Calculated properties

| formula | space group | case | measured | theory | remark | result |
|---|---|---|---|---|---|---|
| EuSrTi₂O₆ | P4/mmm, No. 123 | - | - | MACE-MPA-0 (machine-learned potential) | - | incompressibility 177 GPa |
| ordered Ge₀.₂₅Si₀.₇₅O₂ | C2, No. 5 | -1% uniaxial strain along [010] | - | rigid-ion Morse (force field) | - | total energy per atom referenced to zero strain 0.182 meV/atom; uniaxial stress (tension positive) -0.404 GPa |
| Cu2PbO2 | C2/c | - | a = 8.223, b = 8.289, c = 6.015 Å (diffraction, on the paper's own axes) | PBE | - | unit-cell edge length a 8.268 Å; lattice parameter b 8.460 Å; length of lattice vector c 6.104 Å; crystal density 7.709 g/cm³; mean nearest-neighbour distance 1.955 Å; lattice angle β of the conventional cell 132.3 degrees |
| Mn₆AgZnN₂ | P4/mmm, No. 123 | +3% uniaxial strain along [110], other dimensions held | - | RPBE | - | theoretical Eg 0.00 eV |
| RuNiSi₄ | P4/mmm, No. 123 | - | - | PET-OMat-S (machine-learned potential) | without LO-TO splitting | top zone-centre optical mode 372 cm-1 |
| tetragonal MoO₂ | - | started as P21/c | formation enthalpy -130 kcal/mol (tetragonal, TiO2 type, 298 K) | PBEsol | - | ΔHf -1.89 eV per atom |
| HfSnO4 | P21/m | - | - | LDA | - | theoretical Eg 2.43 eV |
| Pb₂NbZrO₆ | P4/mmm, No. 123 | - | - | r2SCAN | - | ΔHf -2.40 eV per atom |
| Ge2SnMgO4 | P4mm | at 3 GPa | - | GW (G0W0@PBE) | - | theoretical Eg 2.17 eV |
| GaB₃N₃P | Pmm2, No. 25 | - | - | r2SCAN+D3(BJ) | - | CBM effective mass 0.58 mₑ |
| gamma′-TaCo₃ | - | +1.5% biaxial strain in the (111) plane | - | PBEsol | - | theoretical Eg 0.00 eV |
| ordered CsZnCl₁.₅Br₁.₅ | P6̄m2, No. 187 | +1.2% biaxial strain in the (10-10) plane | - | PBE | - | length of lattice vector c 6.423 Å; crystal density 3.793 g/cm³; mean nearest-neighbour distance 2.807 Å; minimum first-shell distance around Zn 2.497 Å; longest Zn–X distance (X = first-shell neighbor) 2.662 Å; strain component in the direction normal to (101̄0) -0.689 % |